Computed values

compound & space group & functional & remark & result & experimental value \\
\hline
ScMoO$_{2}$ & C2/c, #15 & r2SCAN+U & - & magnitude of e²qQ/h at the Mo site 9.24 MHz; highest ν$_{NQR}$(Mo) 2.77 MHz; electric field gradient (EFG) V$_{zz}$ at oxygen nuclei 2.45 ×10²¹ V/m²; EFG asymmetry (O) 0.08; magnitude of e²qQ/h at the O site 1.52 MHz; highest ν$_{NQR}$(O) 0.455 MHz & - \\
K$_{3}$Na$_{2}$SnBi$_{3}$ & Ibca, #73 & r2SCAN+rVV10 & - & electric field gradient (EFG) V$_{zz}$ at tin nuclei -6.58 ×10²¹ V/m²; EFG asymmetry (Sn) 0.57 & - \\
LiCuThSe3 & Cmcm & DFT (r2SCAN) & - & hole effective mass along the a axis 0.56 m_e; m*$_{h}$,∥c 2.5 m_e; hole mass along the b-axis 2.9 m_e & - \\
CaSn & Cmcm, #63 & DFT (r2SCAN) & - & ε″ (interband, 0.5 eV) 3.5; ε″ (interband, 0.75 eV) 4.9; ε″ (interband, 1 eV) 5.6; ε″ (interband, 1.25 eV) 3.9; ε″ (interband, 1.5 eV) 7.5; ε″ (interband, 2 eV) 17 & - \\
Hf$_{2}$Ir$_{2}$BiSb & Pm, #6 & DFT (r2SCAN) & - & shortest Hf–Ir bond length 2.68 angstrom; shortest Ir–Sb bond length 2.69 angstrom; shortest Ir–Bi bond length 2.77 angstrom & - \\
KZnPuS$_{3}$ & Cmcm, #63 & r2SCAN+rVV10 & - & site-projected magnetic moment of Pu 4.74 Bohr magnetons & - \\
FeAu$_{4}$ & I4/mmm, #139 & DFT (r2SCAN) & - & compression modulus 152 GPa & - \\
SrPd$_{2}$Bi & R$\bar{3}$m, #166 & r2SCAN+rVV10 & - & electronic density of states at the Fermi level N(E$_{F}$) 0.53 per eV per atom & - \\
Y$_{6}$AsP$_{2}$Se$_{3}$ & C2/m, #12 & DFT (r2SCAN) & - & CIE L* 47; a* coordinate in CIELAB color space -10; CIELAB yellow-blue coordinate b* -16; chroma in the CIE L*a*b* colour space 19 & - \\
CaScZn$_{2}$ & P4/mmm, #123 & DFT (r2SCAN) & metallic, and in good metals electrons carry most of the heat & bulk-to-shear modulus ratio 1.50; longitudinal sound velocity v$_{L}$ 4.95 km s⁻¹; S-wave velocity V$_{S}$ 2.95 km s⁻¹; average sound speed v$_{avg}$ 3.26 km s⁻¹; characteristic Debye temperature Θ 351 K; minimum lattice thermal conductivity 0.79 W m-1 K-1 & - \\
Cs$_{3}$CaCd$_{2}$F$_{9}$ & P$\bar{3}$m1, #164 & DFT (r2SCAN) & - & volume 18.1 Å³/atom & - \\
SnS & Amm2, #38 & hybrid DFT (HSE06) & - & theoretical E$_{g}$ 0.00 eV & SnS (orthorhombic, Pnma): band gap 1.08 eV (single crystal, 300 K, indirect, optical absorption) \\
IrSe$_{2}$ & P$\bar{1}$, #2 & r2SCAN+rVV10 shifted to the HSE06 gap & - & refractive index at 589 nm nearly normal to the ab plane 3.23; principal refractive index at 589 nm (25° from b) 4.76; refractive index at 589 nm in a direction 17° from the a axis 5.01 & - \\
LaTaNbGe$_{2}$ & I$\bar{4}$m2, #119 & DFT (r2SCAN) & - & volume 20.8 Å³/atom & - \\
NaIn$_{2}$MoF$_{8}$ & C2/m, #12 & r2SCAN+U & - & spin splitting between the valence band edges 0.35 eV; spin splitting between the conduction band edges 0.03 eV & - \\
Na$_{2}$OsCdH$_{6}$ & P$\bar{3}$m1, #164 & DFT (r2SCAN) & - & valence-band hole effective mass within the ab plane 7.1 m_e; m*$_{h}$,∥c 2.6 m_e & - \\
cubic double perovskite Sr2MnWO6 & Fm-3m & r2SCAN+U & - & magnitude of the spin contribution to the manganese magnetic moment in the presence of SOC 4.15 Bohr magnetons & - \\
Sc6Zn5Sn & Cmmm & DFT (r2SCAN) & - & shortest Sc–Zn bond length 2.83 angstrom; shortest Sc–Sn bond length 2.96 angstrom & - \\
Sc3VNi12 & P4/mmm & DFT (r2SCAN) & - & resistivity–mean free path product along the worst axis 39.4 ×10⁻¹⁶ Ω m²; transport spin polarisation 0.0 % & - \\
NiPt5Sb & P4/mmm & DFT (r2SCAN) & - & largest sphere-integrated spin magnetic moment 1.21 Bohr magnetons & - \\
Ba2YTaO6 & C2/m & DFT (r2SCAN) & - & theoretical E$_{g}$ 4.09 eV & Ba2YTaO6 (Fm-3m): band gap 4.6 eV (powder, diffuse reflectance) \\
PaS$_{2}$I & Pmmn, #59 & r2SCAN+rVV10 & - & 6d-projected electron count per Pa site in the occupied bands 2.7; 5f-projected electron count per Pa site in the occupied bands 1.7; centre of gravity of the occupied Pa 5f states with respect to the top of the valence band -1.77 eV; 3p-projected electron count per S site in the occupied bands 4.3; centre of gravity of the occupied S 3p states with respect to the top of the valence band -2.81 eV; 5p-projected electron count per I site in the occupied bands 5.0 & - \\
Sc$_{2}$O$_{3}$ & R$\bar{3}$, #148 & r2SCAN shifted to the HSE06 gap & - & index of refraction at 589 nm for light polarized perpendicular to the c-axis 2.03; n$_{c}$(589 nm) 1.94 & Sc2O3 (Ia-3): refractive index 1.91 \\
Cd(NH$_{2}$)I & Pmma, #51 & r2SCAN+rVV10 & - & electron effective mass along the a axis 0.26 m_e; electron effective mass along the b axis 0.32 m_e; effective mass of electrons along the crystallographic c axis 0.33 m_e & - \\
ScNiBC & P4/nmm, #129 & DFT (r2SCAN) & - & formation enthalpy -0.64 eV atom⁻¹ & - \\
Rb$_{3}$Ce$_{2}$NpS$_{6}$ & C2/m, #12 & r2SCAN+rVV10 & - & magnitude of the spin contribution to the cerium magnetic moment in the presence of SOC 1.00 Bohr magnetons; magnitude of the spin contribution to the neptunium magnetic moment in the presence of SOC 3.51 Bohr magnetons; total spin moment (SOC included) 5.86 μB per formula unit & - \\
Sc$_{2}$VCo$_{5}$B$_{2}$ & P4/mbm, #127 & DFT (r2SCAN) & - & formation enthalpy -0.40 eV atom⁻¹ & - \\
RbInSnF$_{6}$ & P312, #149 & DFT (r2SCAN) & - & valence-band hole effective mass within the ab plane 3.7 m_e; m*$_{h}$,∥c 42 m_e & - \\
Fe2GeO5 & Cmcm & r2SCAN+U & - & largest sphere-integrated spin magnetic moment 3.89 Bohr magnetons; energy by which the best altermagnetic configuration is favored over the best non-altermagnetic one -90 meV per magnetic atom & - \\
Rb$_{3}$ScCl$_{6}$ & Fm$\bar{3}$m, #225 & r2SCAN+rVV10 & - & energy separation between the two highest valence bands 0.00 eV & - \\
SrAuGa & Imm2 & DFT (r2SCAN) & - & C$_{11}$ 102 GPa; C$_{12}$ 37.6 GPa; C$_{13}$ 63.6 GPa; C$_{22}$ 63.3 GPa; C$_{23}$ 26.9 GPa; C$_{33}$ 83.9 GPa & - \\
ScNi$_{4}$In$_{8}$ & I4/mmm, #139 & DFT (r2SCAN) & - & compression modulus 99 GPa & - \\